With GGA-PBEsol, we obtain for Ga3AlP2Sb2 (P3m1) (uniaxially strained by -2% along [11-20]) a lowest Γ-point phonon frequency excluding acoustic modes (imaginary reported as negative) of 38.35 cm^-1. With r2SCAN meta-GGA, we obtain for La2ScGa2 (Immm) a density of 5.646 g/cm3, a mean NN distance of 3.002 Å, a unit-cell parameter a of 4.555 Å, a unit-cell parameter b of 6.639 Å, a length of lattice vector c of 8.991 Å and a mean Ga-site bond distance (CN = 3) of 2.975 Å. Calculations on SrCu2Cd (R-3m) with GGA-PBEsol yield a compression modulus of 51 GPa. Calculations on Hf2TiTe6 (C2/m) with rVV10 yield a cell volume per atom of 30 Å³ per atom. Calculations on BaRh3B2 (P6/mmm) (-2% biaxial strain in the (0001) plane) with r2SCAN meta-GGA yield a lowest Γ-point phonon frequency excluding acoustic modes (imaginary reported as negative) of 89.94 cm^-1. Calculations on Ti2VB2 (P4/mbm) with rev-vdW-DF2 yield a formation energy of -0.7 eV atom⁻¹. Calculations on Lu10CuAu (I4/mmm) with PET-OMAD-S (machine-learned potential) yield a cell volume per atom of 25 Å³ per atom. Calculations on VMo7 (P4/mmm) with HISS+SOC yield a mean density of states in a window of roughly ±0.2 eV centred on EF of 0.478 states/eV per atom. Calculations on MgZnCdBeSe4 (I-4) with Hartree-Fock yield a compression modulus of 57 GPa. With GGA-PBEsol, we obtain for MnGa4 (Im-3m) (+2% biaxial strain in the (111) plane, other dimensions held) a magnetic moment of 0.0 μB per atom. With GGA-PBEsol, we obtain for Be4Zn4S5Se3 (R3m) a Debye temperature ΘD from the average sound velocity of 407.5 K. Calculations on Sn3Si7 (I-4m2) (-1.5% biaxial strain in the (001) plane, other dimensions held) with HSE06 hybrid DFT yield a mean density of states in a window of roughly ±0.2 eV centred on EF of 0.077 states/eV per atom, a strain energy of 6.244 meV/atom and a ⟨σ∥⟩ (tension positive) of -2.838 GPa. With rVV10, we obtain for In4Se3S (R3m) (uniaxially strained by -0.5% along [11-20]) a cell volume per atom of 30 Å³ per atom. With PET-MAD-S 1.6 (machine-learned potential), we obtain for hexagonal diamond Si (P6_3/mmc) (uniaxially strained by +0.5% along [0001]) (remark: without LO-TO splitting) a highest Γ-point phonon frequency of 507 cm^-1. Experiment gives unstrained Si (4-layer polytype, P63/mmc) a highest zone-centre phonon of 516 cm⁻¹ (powder, Raman at room temperature). Calculations on CuAlSn2O6 (R3) (at 4 GPa) with HSE06 hybrid DFT (remark: doubtful) yield a theoretical band-gap energy of 1.1 eV. With N12, we obtain for Ga2AlN2Sb (Cm) a cell volume per atom of 15 Å³ per atom. Calculations on BaSiO3 (R-3m) (uniaxially strained by -1.5% along [1-100]) with M05-2X yield a theoretical band-gap energy of 9.2 eV. With PBE0-1/3, we obtain for AgLi4NBr2 (R-3m) a compression modulus of 41 GPa. Calculations on MnCr2S4 (P-1) with HSE06 hybrid DFT (remark: doubtful: it includes the strain energy of another functional's geometry) yield a formation energy of -1.0 eV atom⁻¹. Calculations on ScTiIr (P-62m) with PET-OMAD-S (machine-learned potential) yield a formation energy of -0.7 eV atom⁻¹. Calculations on Ag5Sn (P-62m) (biaxially strained by +2% in the (0001) plane, cell otherwise fixed) with PET-OMat-S (machine-learned potential) yield a strain energy of 7.656 meV/atom and a ⟨σ∥⟩ (tension positive) of 3.044 GPa. With HSE06 hybrid DFT, we obtain for Cu2HgGeSTe2Se (Cm) (remark: without LO-TO splitting) a highest Γ-point phonon frequency of 342 cm^-1. Calculations on SrCd3S4 (P4/mmm) with PET-OMAD-S (machine-learned potential) yield a cell volume per atom of 22 Å³ per atom. With PET-OMat-S (machine-learned potential), we obtain for FeRu3Cu2Al6 (I4mm) a formation energy of -0.5 eV atom⁻¹.